monoclinic erbium oxide hydroxide was studied in DFT-r2SCAN, where its bulk modulus divided by modulus of rigidity equals 1.91, its longitudinal sound velocity equals 5.23 km s⁻¹, its shear wave velocity equals 2.91 km s⁻¹, its Debye-averaged speed of sound equals 3.24 km s⁻¹, its Θ$_D$ equals 439 K and its κ$_{min}$ equals 1.3 W/m·K.
tetragonal Re$_4$V$_5$ (I4/mmm, tetragonal) was studied in DFT-r2SCAN, where its unscreened Drude ħω_p equals 5.76 eV, its smallest principal value of unscreened ħω_p equals 5.61 eV, its energy of the lowest plasmon mode equals 15.93 eV, its percentage of solar radiation absorbed by an opaque slab equals 39 %, its luminous transmittance of a 10 nm thick film equals 17 % and its bandwidth of hyperbolic dispersion equals 0.00 eV.
rhombohedral NdKS$_2$ (R$\bar{3}$m, rhombohedral) was studied in r2SCAN+rVV10, where its density-of-states mass of conduction electrons equals 1.4 m_0, its effective density of states at the conduction band edge at room temperature equals 4.1e+19 cm^-3, its energy of the next conduction band above the lowest one equals 2.48 eV, its effective mass (holes) equals 0.93 m_0, its hole DOS mass m$_{dh}$ equals 1.7 m_0 and its effective valence band density of states (300 K) equals 5.7e+19 cm^-3.
trigonal MnPbSrBr$_6$ (P$\bar{3}$1c, trigonal) was studied in r2SCAN+U+rVV10 shifted to the HSE06 gap, where its n(0) equals 1.98, its high-frequency dielectric constant ε$_∞$ equals 3.93, its refractive index at a wavelength of 589 nm equals 2.05, its Δn (long-wavelength limit) equals 0.033, its birefringence value (Δn) at λ = 589 nm equals 0.035 and its Abbe number V$_d$ equals 19.
hexagonal Bi$_2$CuPdBa$_2$ (P$\bar{6}$m2, hexagonal) was studied in r2SCAN+rVV10, where its real permittivity ε′ at 633 nm equals 6.2 and its imaginary dielectric function ε$_2$(633 nm) equals 11.
Within r2SCAN+rVV10, C12H13N5O5 (P21) is found to have a hole effective mass at 2 degrees from the crystallographic c direction of 4.9 m_0 and an effective mass of holes in the b direction of 17 m_0.
cubic BiAuLi$_2$ (F$\bar{4}$3m, cubic) was studied in DFT-r2SCAN, where its volume per atom equals 19.2 Å³ per atom. As measured, BiAuLi2 (F-43m) has a volume of 18.38 Å³/atom (diffraction).
monoclinic GeSe$_2$F$_5$ (C2/m, monoclinic) was studied in r2SCAN+rVV10, where its volume per atom equals 15.9 Å³ per atom.
Within DFT-r2SCAN, rhombohedral Cu$_{15}$Mg$_2$Y$_2$ (R$\bar{3}$m, rhombohedral) is found to have an optical reflectivity R at 450 nm of 58 %, an optical reflectivity R at 550 nm of 65 %, an optical reflectivity R at 633 nm of 69 % and an optical reflectivity R at 650 nm of 72 %.
Within DFT-r2SCAN, monoclinic Ir$_2$BaP$_2$ (C2/c, monoclinic) is found to have an optical reflectivity R at 450 nm of 38 %, an optical reflectivity R at 550 nm of 41 %, an optical reflectivity R at 633 nm of 48 % and an optical reflectivity R at 650 nm of 48 %.
Within DFT-r2SCAN, triclinic Cs$_2$B$_4$O$_5$(OH)$_4$·H$_2$O (P$\bar{1}$, triclinic) is found to have a m$_e$* of 0.57 m_0.
Within DFT-r2SCAN, tetragonal GaCrY$_2$C (P4/mmm, tetragonal) is found to have an average QTAIM charge of Y of 1.64 e, an average QTAIM charge of Cr of 0.37 e, an average QTAIM charge of Ga of -1.58 e and an average QTAIM charge of C of -2.06 e.